DFT results

When tetragonal AgIn2AsTe2 [#119] is calculated with r²SCAN+rVV10, the formation energy per atom is -0.33 eV/atom.

We ran DFT (r2SCAN) on the (110) surface of Ir32In15AlB32 [C2/m] and found that its surface energy γ is 1.28 J/m².

We ran r²SCAN+rVV10 on orthorhombic Sr3Ac2Sn4 [#62] (spin-unpolarized) and found that its formation energy per atom is -0.88 eV/atom.

When monoclinic Hg2CdTe3 [#9] is calculated with r²SCANh, the calculated lowest direct bandgap is 0.49 eV, the density ρ is 7.07 g cm⁻³ and the signed distance to the hull of all other phases (positive above) is 4 meV/atom.

When phosphorus substituting for sulfur (P_S) in CdI2-type silicon disulfide is calculated with r²SCAN+rVV10, against HSE06's band edges, the donor energy level below the bottom of the conduction band is 1.21 eV, the acceptor energy level E_A measured from the top of the valence band is 1.27 eV and the trap depth of the deepest defect level, relative to the nearest band edge is 1.01 eV.

When cubic KTO is calculated with hybrid DFT (HSE06), the calculated lowest direct bandgap is 4.25 eV. In experiments on it, the smallest direct gap is 4.15 eV (295 K, spectroscopic ellipsometry).

When Mg2Cu3Zn [R-3m] is calculated with r²SCAN+rVV10, the average surface energy of the equilibrium crystal shape is 1.585 J/m², the Wulff shape flatness is 1, the equilibrium crystal shape (ECS) elongation is 1, the Wulff shape sphericity Ψ is 0.98 and the ΔE_f (5 nm particle) is 0.011 eV/atom.

When orthorhombic TiCd5 [#65] is calculated with DFT (r2SCAN), the maximum local magnetic moment is 1.30 μB, the net magnetization is 0.00 T, the Fermi-level spin polarization magnitude is 0.00 % and the FM stabilisation energy against the most favourable competing order is -46 meV per magnetic atom.